First-principles data

We ran DFT (PBEsol) on a neutral P vacancy (site 1 of 2) in Ga5AlP2As4 (space group Pmm2) (24-atom cell, from the pure elements) and found that its E_form is 2.85 eV.

When a (11-20)-oriented film of CsReCl6 (~14 Å thick, indexed on the ordered crystal's axes) is calculated with hybrid DFT (HSE06), the largest local magnetic moment (spin contribution) is 1.372 μB.

In experiments on MgCuAs (P4/nmm), the volume is 16.31 Å³/atom (diffraction). We ran r2SCAN+D3(BJ) on MgCuAs (space group P3m1) and found that its volume per atom is 18.0 A^3/atom.

When AlPt13Pd2 (space group P4/mmm) (far configuration) is calculated with r2SCAN+SOC (remark: doubtful: it includes the strain energy of another functional's geometry), the energy of the pair relative to the two isolated defects is 0.076 eV.

When the point defect Cd_Ga (site 2 of 5) in Ga5AlAsSb5 (space group P3m1) (substitution level 1/15) is calculated with SevenNet-0 (machine-learned potential), the ΔE_sub is 0.20 eV.

When the (111) face of Rb2WBr6 (space group Fm-3m) (17.9 Å thick film) is calculated with DFT (r2SCAN), the mean nearest-neighbour (NN) spacing is 2.781 Å, the geometric slab thickness excluding atomic radii is 15.08 Å and the minimum atomic pair distance r_min is 2.528 Å.

When a neutral Rh-on-Ti antisite (next to 7 Rh and 1 Ti) in Ti4Rh3 (space group R-3) (28-atom cell) is calculated with HSE12s, the average DOS within approximately ±0.4 eV of the Fermi level is 0.677 states/eV per atom.

We ran DFT (PBEsol) on Sc4Co2Cu (space group R-3m) and found that its average DOS within approximately ±0.2 eV of the Fermi level is 0.709 states/eV per atom, its Hill shear modulus is 34.15 GPa, its polycrystalline Young's modulus (Hill) is 91.86 GPa, its C11 is 139.7 GPa, its C12 is 80.96 GPa and its C13 is 78.44 GPa.